Simulation summary

## Ge5SSe2Te2 (R3m)
DFT-r2SCAN results
atomic volume: 24.8 A^3/atom

## Sc2N (P63mc, #186), (11-20)-plane biaxial strain: +3.6%
DFT-HSE06 results
atomic volume: 16.9 A^3/atom

## ZrCu2S3 (C2/m, #12)
DFT-r2SCAN results
atomic volume: 18.8 A^3/atom

## SrYPt2Zn2 (P-3m1)
DFT-r2SCAN results
atomic volume: 21.8 A^3/atom

## ordered Mg0.25Cd0.25Zn0.5S (I-42m, #121)
DFT-r2SCAN results
atomic volume: 21.7 A^3/atom

## LuLa3O6 (P3m1, #156), at a pressure of 10 GPa
r2SCAN+SOC results
atomic volume: 14.4 A^3/atom

## fluorite-type CoSi2 (Fm-3m, #225)
DFT-r2SCAN results
atomic volume: 12.5 A^3/atom
observed: volume = 12.87 Å³/atom (diffraction)

## SnRb2Cl6 (R-3, #148)
BLYP results
atomic volume: 34.3 A^3/atom
observed: SnRb2Cl6 (Fm-3m): volume = 28.94 Å³/atom (diffraction)

## Ir4Cu3Si2 (P-3m1, #164)
DFT-PBEsol results
atomic volume: 12.6 A^3/atom

## InPd3 (Pm-3m, #221), +1.6% axial strain in the [110] direction
DFT-PBEsol results
atomic volume: 15.7 A^3/atom

## D019 SnFe3
HSE12 results
atomic volume: 15.0 A^3/atom
observed: volume = 13.98 Å³/atom (diffraction)

## Rh5CoNb2 (I4/mmm, #139)
DFT-HSE06 results
atomic volume: 13.8 A^3/atom

## RhAuMg2 (Fm-3m, #225)
r2SCAN+SOC results
atomic volume: 15.7 A^3/atom

## NiZrHfSi3 (Amm2, #38)
DFT (LDA) results
atomic volume: 15.6 A^3/atom

## ordered Ge0.875Si0.125 (Cm, #8)
DFT-PBEsol results
atomic volume: 22.4 A^3/atom

## Co3ScB2 (P6/mmm, #191), +3% axial strain in the [11-20] direction
r2SCAN+rVV10 results
atomic volume: 10.1 A^3/atom
observed: unstrained Co3ScB2 (P6/mmm): volume = 10.27 Å³/atom (diffraction)